Within PBEsol, an orthorhombic BGaAlP₃(010) slab (Imm2) (3.6 Å thick) is found to have a nearest-neighbor distance averaged over all atoms of 2.101 Å, a distance between the top and bottom atomic planes of the slab of 3.734 Å and a separation of the closest pair of atoms of 1.904 Å.

Neutral antisite Hf on the Mn sublattice in rhombohedral MnHfO₃ (R3c) (supercell size: 40 atoms, reference: pure elements) was studied in r2SCAN (remark: doubtful: it includes the strain energy of another functional's geometry), where its defect formation enthalpy ΔHf equals 0.6 eV.

Within PBE0@PBE, monoclinic ordered Hf₀.₅Zr₀.₅O₂ (P2₁/m) is found to have a theoretical energy band gap of 7.0 eV.

tetragonal LiAlNi₄Se₈ (I4̄m2) was studied in PBE, where its density of states N(E) averaged over approximately EF ± 0.4 eV equals 0.617 states/eV per atom.

A sheet of TaWSe4 (C2/m) (2 layers) was studied in LDA, where its density of states N(E) averaged over approximately EF ± 0.2 eV equals 0.539 states/eV per atom.

A neutral missing Ge atom in tetragonal Zr₂V₂GeSi (P4mm) (supercell size: 24 atoms, reference: pure elements) was studied in PBEsol, where its defect formation enthalpy ΔHf equals 4.3 eV.

Within PBE+D3(BJ), a sheet of β-InSe (P63/mmc) (2 layers) is found to have an E_vac − E_CBM of 4.6 eV. Experiment gives InSe (layered, R3m) an electron affinity of 4.45 eV (few layers).

Within r2SCAN, the (10-10) surface of W2Ta (P-3m1) (7.9 Å film) is found to have a density of states N(E) averaged over approximately EF ± 0.2 eV of 0.903 states/eV per atom.

An atomically thin sheet of 2H-WSSe (1L) was studied in rSCAN (remark: doubtful: it includes the strain energy of another functional's geometry), where its formation energy from the elements equals -0.8 eV/atom.

Within LDA, an atomically thin sheet of alpha-tin monoxide (1L) is found to have a theoretical minimum direct band gap of 3.194 eV. Experimentally, bulk SnO (P4/nmm) has a smallest direct gap of 2.5 eV.

Within PBEsol, TiNbSi4 (Amm2) is found to have a formation energy from the elements of -0.6 eV/atom.

Within vdW-DF-cx, ScAl4InN6 (Cm) is found to have an electron effective mass of 0.68 m_0.

An atomically thin sheet of trigonal Sc₂Ge₂Se₅ (P3̄m1) (1L) was studied in HSE06, where its theoretical minimum direct band gap equals 1.384 eV.

Within rVV10, a sheet of MoSTe (Cm) (3 layers) is found to have a nearest-neighbor distance averaged over all atoms of 2.536 Å, a thickness d from the bottommost to the topmost atom of 17.60 Å and an avg. interlayer spacing of 6.869 Å.

an orthorhombic Ge₂N₂O(010) slab (Cmc2₁) (11.6 Å thick) was studied in LDA, where its VBM depth below vacuum equals 6.8 eV.

An atomically thin sheet of monoclinic BiSbTe₃ (P2/m) (2-layer slab) was studied in PBE+D3(BJ), where its VBM depth below vacuum equals 4.8 eV.